TiO2 in Fd-3m, +2.25% biaxial strain in the (001) plane | Buckingham (force field) | average volume per atom: 25.6 Å³ per atom [experiment: unstrained TiO2 (P42/mnm): volume = 10.41 Å³/atom (diffraction)]
Cs3BrI2 in I4/mmm, -1.5% biaxial strain in the (001) plane | B3LYP | computed electronic band gap: 5.39 eV
Al2PAs in P-4m2, +2.4% biaxial strain in the (001) plane | GFN1-xTB (tight binding) | average volume per atom: 21.9 Å³ per atom
NdSe in Fm$\bar{3}$m, no. 225, on the lattice of NdTe | r2SCAN | magnetization M: 1.96 Bohr magnetons per atom
M-O$_{4}$TaY in C2/c, no. 15 | RPBE | computed electronic band gap: 4.12 eV [experiment: band gap = 5.0 eV (transmittance)]
BiO$_{3}$Ti in P4mm, no. 99 | LAK | DOS near E$_{F}$ (about ±0.2 eV): 0.497 states/eV per atom
Bi2Te3, sheet | HSE06 | computed electronic band gap: 1.36 eV
Al$_{4}$CoNiPt$_{2}$ in Pm, no. 6 | MS2 (remark: doubtful: it includes the strain energy of another functional's geometry) | E$_{form}$: -0.73 eV per atom
Ag3Cd3Sn2 in Pmm2, +2.25% shear strain between [001] and [100] | PET-OMAD-S (machine-learned potential) (remark: doubtful: it relaxed to a cell whose proportions differ from the given one's by over 8%) | E(ε) − E(0): 0.369 meV atom⁻¹ | shear stress τ: 0.252 GPa
CoFe$_{6}$Pt in P4/mmm, no. 123, +3% biaxial strain in the (110) plane | EAM (force field) | E(ε) − E(0): 13.43 meV atom⁻¹ | direction-averaged in-plane stress σ$_{ip}$ (positive for tension): 6.203 GPa
Li$_{9}$NP$_{2}$ in R$\bar{3}$m, no. 166, -1.5% biaxial strain in the (10-10) plane | PBEsol | static relative permittivity: 12.0
BaHfO$_{6}$SnSr in Pmmm, no. 47 | r2SCAN | effective mass of electrons: 0.36 m_e